DFT results

Formula	Symmetry	Case	experiment	Functional	Average volume per atom [A^3/atom]
cubic AgBGe4N4	P-43m, no. 215	-	-	DFT-PBEsol	29.8
orthorhombic CsRb3P2Cl10	Pmm2, no. 25	-	-	r2SCAN+D4	30.7
cubic La3Cu3Bi4	I-43d, no. 220	+2% uniaxial strain along [110]	-	DFT-r2SCAN	25.9
monoclinic C9H10As2	P21, no. 4	-	-	rVV10	11.4
tetragonal Ti5CuAl4	P4/mmm, no. 123	-	-	SevenNet-l3i5 (machine-learned potential)	15.8
tetragonal Fe2Pd9Bi	I4/mmm, no. 139	I4/mmm order with 56% unlike pairs	-	SevenNet-l3i5 (machine-learned potential)	15.7
rhombohedral Na2Cd2PSb	R3m, no. 160	-	-	PET-OMat-S (machine-learned potential)	25.7
vacancy-ordered double perovskite cesium chlorostannate	-	-	volume = 30.97 Å³/atom (diffraction)	DFT-PBEsol	30.6
monoclinic HfTi5Sn2O	Cm, no. 8	-	-	DFT-r2SCAN	16.6
tetragonal CuGa2Te4	I-42m, no. 121	started as I-42m	-	DFT (LDA)	27.1
tetragonal La2Pt4InSn3	P-4m2, no. 115	-	-	DFT-PBEsol	22.2
cubic SrPd5	F-43m, no. 216	-	SrPd5 (P6/mmm): volume = 18.37 Å³/atom (diffraction)	PET-OMat-S (machine-learned potential)	18.5
hexagonal Ag3PtGa3Ge2	P-62m, no. 189	-	-	SCAN+rVV10	17.2
tetragonal SbSO	I4/mmm, no. 139	-	-	DFT-r2SCAN	17.4
MgCd3Te4	Pm-3m	-	-	rSCAN	27.9
monoclinic O (oxygen)	C2/m, no. 12	at 1.5 GPa	-	rev-vdW-DF2	10.9
tetragonal TiRh4Zn2Ge	P4/mmm, no. 123	+2% biaxial strain in the (001) plane	-	DFT-HSE06	13.7
monoclinic C4H4As8	P21/c, no. 14	-	-	rVV10	18.5
Ta2V4FeIr	Pm	+0.5% uniaxial strain along [010]	-	PET-OMat-S (machine-learned potential)	14.5
monoclinic SrZrTi2O7	C2, no. 5	-	-	r2SCAN-L	14.7
rhombohedral Na2LiCu3C6	R32, no. 155	-	-	PET-OMat-S (machine-learned potential)	18.6
hcp elemental tantalum	-	-	Ta (P-421m): volume = 18.41 Å³/atom (diffraction)	DFT-PBEsol	18.1
Mg2Zn3Se3Te2	R3m	at 1 GPa	-	DFT-PBEsol	25.7
cubic CaH2 (calcium dihydride)	Fm-3m, no. 225	+0.5% biaxial strain in the (001) plane	unstrained CaH2 (Pnma): volume = 12.25 Å³/atom (150 K, diffraction)	LAK	13.4